compound; space group; theory; remark; result; experiment
Pd2Si; P-62m; PBE0; -; net magnetic moment 0.00 μB per atom; -
NdTe2; P4/nmm; revPBE+D3; 4f levels left out; calculated band gap 0.00 eV; band gap 0.48 eV
C15 LaPt2; Fd-3m, No. 227; optB88-vdW; -; lattice constant a 7.866 Å; a = 7.776 Å (C15)
CsCl-type CsI; Pm-3m; SCAN; -; "elastic constant C33 25.3 GPa; elastic constant C44 7.0 GPa; elastic constant C66 7.0 GPa"; C44 6.2 GPa (cesium chloride, single crystal)
D019 Sc3In; -; LDA; -; net magnetic moment 0.21 μB per atom; saturation moment per atom 0.05 μB
orthorhombic KCN; Pmmn, No. 59; MS2; -; "isotropic shear modulus 5.95 GPa; isotropic Young's modulus 15.9 GPa; isotropic Poisson's ratio 0.339"; -
antifluorite Li2S; -; HSEsol; -; calculated band gap 4.18 eV; -
MnV2O4; Fd-3m; r2SCAN+U; in the listed cell's axes, as a mean over any domains of the calculated I4_1/a structure; "elastic constant C11 233 GPa; elastic constant C12 148 GPa; elastic constant C13 148 GPa; elastic constant C33 233 GPa; elastic constant C44 74.7 GPa; elastic constant C66 74.7 GPa"; -
Nb4AlC3 MAX phase; -; vdW-DF3-opt2; -; "elastic constant C33 351 GPa; elastic constant C44 165 GPa; elastic constant C66 153 GPa"; -
CuCd(SeO3)2; P21/c; HSEsol; -; "lattice constant a 7.427 Å; lattice constant b 10.432 Å; lattice constant c 7.209 Å; cell angle β 94.13 degrees"; -
lacunar spinel GaNb4S8; -; BLYP; -; lattice constant a 10.278 Å; a = 10.02 Å (X-ray diffraction)
alpha-Ti2O3; -; BEEF-vdW; -; bulk modulus 206 GPa; bulk modulus 207.6 GPa (adiabatic)